Calculated properties

According to DFT-HSE06, Si_Ti^× (next to 3 Ni, 7 Si and 2 Ti) in HfTi3Ni3Si5 (Pm, #6) (pure-element reservoirs, 24-atom supercell) (remark: doubtful: it includes the strain energy of another functional's geometry) has an E_f of -0.24 eV.
At the PBEsol+D3 level, a neutral I vacancy (site 2 of 2) in beta-BiI (C2/m) (24-atom cell, Bi-rich) (remark: doubtful: it includes the strain energy of another functional's geometry) shows an E_f of 1.37 eV.
According to DFT-r2SCAN, Pd_P^× in CrPt4PdP (P4/mmm, #123) (pure-element reservoirs, 28-atom supercell) has an E_f of 3.09 eV.
According to GAM, the CoPt8 (110) surface (I4/mmm, #139) (17.5 Å thick) (remark: doubtful: it includes the strain energy of another functional's geometry) has a surface formation energy of 1.61 J m⁻².
At the DFT-r2SCAN level, C_i^× in VW2Si6 (C222, #21) (periodic cell with 36 atoms) shows a near-Fermi-level density of states (DOS, window half-width ≈ 0.4 eV) of 0.226 states/eV per atom.
According to DFT-PBEsol, the (110) surface of Ti6Ni2N (C2/m) (11.4 Å film) has a workfunction of 3.48 eV.
According to DFT-HSE06, the YIrSi3 (100) surface (I4mm, #107) (6.2 Å thick) has a workfunction of 4.25 eV.
At the optB88-vdW level, the Ba3Se2Po (11-20) surface (P-3m1, #164) (9.5 Å thick) shows an IP of 4.11 eV.
At the TM level, MnFeNiGa (F-43m, #216) shows a computed VBM–CBM gap of 0.00 eV.
At the DFT (LDA) level, MnPdGa2 (P4/mmm, #123) shows a near-Fermi-level density of states (DOS, window half-width ≈ 0.2 eV) of 0.460 states/eV per atom, a ⟨vF⟩ of 4.516 10⁵ m/s, a spin polarization near the Fermi level of -36.43 % and a highest spin magnetic moment among all atomic sites of 2.091 Bohr magnetons.
According to HSE12s, the Pd4Au3Sn (100) surface (I4/mmm, #139) (6.3 Å thick) has a workfunction of 4.85 eV.
According to DFT-PBEsol, a (110)-oriented film of SrCa4Mg (about 8 Å thick, orientation given in the ordered crystal's axes, with lanthanum in place of the outermost calcium) has a near-Fermi-level density of states (DOS, window half-width ≈ 0.2 eV) of 1.535 states/eV per atom.
At the r2SCAN+SOC level, Lu_Ti (8-fold site) in Mn5Si3-type pentatitanium trisilicide (substitution level 1/20) shows a near-Fermi-level density of states (DOS, window half-width ≈ 0.4 eV) of 0.654 states/eV per atom.
At the DFT (LDA) level, Sc2BiTe (R-3m, #166) shows an atomic volume of 24.6 Å^3/atom.
At the DFT-HSE06 level, Fe substituting for Al (6-fold site) in sillimanite (Al2SiO5) (Pnma) (1 in 8) shows a ΔE_sub of 3.78 eV.
At the r2SCAN+SOC level, a vanadium-on-molybdenum substitution in MoNi5 (P-62m, #189) (substitution level 1/6) shows a near-Fermi-level density of states (DOS, window half-width ≈ 0.4 eV) of 1.094 states/eV per atom.
At the DFT-PBEsol level, Ir_Ge in rutile germanium(IV) oxide (substitution level 1/8) shows a ΔE_sub of 3.25 eV.
At the DFT-r2SCAN level, V_Mo^× (next to 8 Ta) in TiTa2Mo3 (P4/mmm, #123) (periodic cell with 24 atoms) shows a mean radial shift ⟨Δr⟩ of the defect's first neighbours (negative if inward) of -0.011 Å and a maximum host-atom displacement of 0.030 Å.
At the DFT-HSE06 level, V_Ag^× (site 2 of 3) in Ca2Ag4Zn3Al (P-4m2, #115) (periodic cell with 30 atoms) (remark: doubtful) shows a near-Fermi-level density of states (DOS, window half-width ≈ 0.4 eV) of 0.348 states/eV per atom.
At the PBEsol+DMFT level, Pt_Pd (site 2 of 2) in Fe3Pd2 (P4/mmm, #123) (doped with 25% platinum) shows a long-time d-shell moment in the paramagnet (maximum over sites) of 2.807 Bohr magnetons and a max. d-shell μ_inst of 2.939 Bohr magnetons.
When undoped LaBr3 (P63/m) is measured, the band gap is 5.9 eV. At the DD-r2SCANH level, I_Br in hexagonal lanthanum tribromide (P63/m, #176) (substitution level 1/18) shows a computed largest energy gap near the Fermi level of 5.319 eV and a computed energy of the lowest unoccupied state relative to the highest occupied state of 5.319 eV.
According to DFT-HSE06, Se_Nb in cubic double perovskite strontium aluminum niobate (substitution level 1/4) has a ΔE_sub of 9.91 eV.
At the DFT (LDA) level, F_C in Mo2GaC (R3m, #160) (substitution level 1/7) shows a near-Fermi-level density of states (DOS, window half-width ≈ 0.4 eV) of 0.559 states/eV per atom.
At the DFT-r2SCAN level, Pd_Rh in SrRhAuGa2 (Cmme, #67) (substitution level 1/6) shows a cell parameter a of 6.191 Å, a cell length b of 6.205 Å, a lattice constant c of 10.51 Å, an average bond length at the dopant site (4 nearest neighbors) of 2.524 Å and a lattice volume change on a per-atom basis of 0.256 %.
At the TM level, a neutral Bi-on-Te antisite (site 2 of 2) in Ag5BiTe6 (C2/m) (36-atom cell, from the pure elements) (remark: doubtful: it includes the strain energy of another functional's geometry) shows an E_f of 0.31 eV.
Experimentally, CdS (hexagonal, P63mc) has a band gap of 2.42 eV. At the DFT-HSE06 level, rocksalt cadmium monosulfide (Fm-3m, #225) shows a computed VBM–CBM gap of 1.23 eV.
According to DFT-PBEsol, In2Au6SnSb (Pmm2, #25) has a ΔHf of -0.13 eV per atom.
According to DFT (LDA), SnGeSSe (P21/m, #11) has a me* of 0.16 mₑ.
At the DFT-HSE06 level, the Ti5Pt4Pd (110) surface (P4/mmm, #123) (7.9 Å thick) shows a workfunction of 4.07 eV.
At the DFT-PBEsol level, a neutral Zr vacancy (site 2 of 3) in Zr6NbMoC8 (C2/m) (48-atom cell, from the pure elements) shows an E_f of 9.27 eV.
At the AM05 level, ZrAu (P4/nmm, #129) shows a near-Fermi-level density of states (DOS, window half-width ≈ 0.4 eV) of 0.554 states/eV per atom.
At the DFT (LDA) level, the (0001) surface of Pd3In (P63/mmc) (20.4 Å film) (remark: doubtful: it includes the strain energy of another functional's geometry) shows a surface formation energy of 1.68 J m⁻².